Q: What does RPBE give for the (100) HfTi3 surface (Imm2) (9.0 Å thick film)?
A: The near-Fermi-level density of states (DOS, window half-width ≈ 0.2 eV) is 1.062 states/eV per atom.

Q: What does PBE+D3(BJ) give for Se2S7 (P1) (remark: doubtful: the cell and its end members may not have kept one structure)?
A: The ΔH_mix from the P3121 end members Se and S is 18.29 meV atom⁻¹.

Task: estimate the PBE+D3(BJ) result for a neutral missing Sn atom (v_Sn) in a sheet of tin diselenide (SnSe2) (+0.5% in-plane biaxial strain, 36-atom supercell).
Answer: VBM depth below vacuum 5.54 eV

Task: estimate the DFT (PBE) result for the (100) surface of SrCdSi3 (I4mm) (9.3 Å film).
Answer: work function Φ 3.53 eV

Task: estimate the r2SCAN meta-GGA result for a neutral missing S atom (v_S) (next to 1 Nb and 2 W) in a sheet of NbW2S6 (27-atom supercell).
Answer: work function Φ 5.61 eV

Task: estimate the DFT-LDA result for the (11-20) InAlN2 surface (P3m1) (5.0 Å thick film).
Answer: VBM depth below vacuum 5.29 eV

Task: estimate the SevenNet-0 (machine-learned potential) result for insoluble anhydrite (calcium sulfate).
Answer: volume per atom 13.2 Å³/atom
Experiment gives it a volume of 12.72 Å³/atom (diffraction).

Q: What does DFT (PBEsol) give for Ag3Cu2In (P-6m2)?
A: The near-Fermi-level density of states (DOS, window half-width ≈ 0.4 eV) is 0.294 states/eV per atom.

Task: estimate the DFT (PBEsol) result for O on the C site (O_C) (site 1 of 2) in Hf5C3N2 (C2/m) (1/9 substitution).
Answer: near-Fermi-level density of states (DOS, window half-width ≈ 0.4 eV) 0.226 states/eV per atom

Q: What does DFT (PBE) give for neutral Cu on the Al site (Cu_Al) in AlCu (R-3m) (32-atom supercell, Cu-rich conditions)?
A: The formation energy E_f is -0.20 eV.

Q: What does DFT (PBE) give for a neutral missing I atom (v_I) in CdHgAsI (R3m) (28-atom supercell)?
A: The average outward breathing displacement of the defect's nearest neighbours is 0.393 Å and the maximum displacement of a host atom from its unrelaxed position is 0.472 Å.

Q: What does PBE+D3(BJ) give for BeIBr (Ima2)?
A: The total (electronic + ionic) dielectric constant is 4.4.

Q: What does HSE06@PBE give for LiNO2 (Imm2)?
A: The calculated electronic band gap is 4.08 eV.

Q: What does DFT (PBE) give for the (010) Li4Cl3Br surface (C2/m) (5.5 Å thick film)?
A: The calculated electronic band gap is 4.29 eV.

Q: What does DFT (PBEsol) give for the (100) Si3GeSn2 surface (Imm2) (d_slab = 4.1 Å, hydrogen termination)?
A: The VBM depth below vacuum is 4.85 eV.

Task: estimate the SevenNet-l3i5 (machine-learned potential) result for GaAlBi2 (P3m1).
Answer: elastic stiffness constant C44 9.76 GPa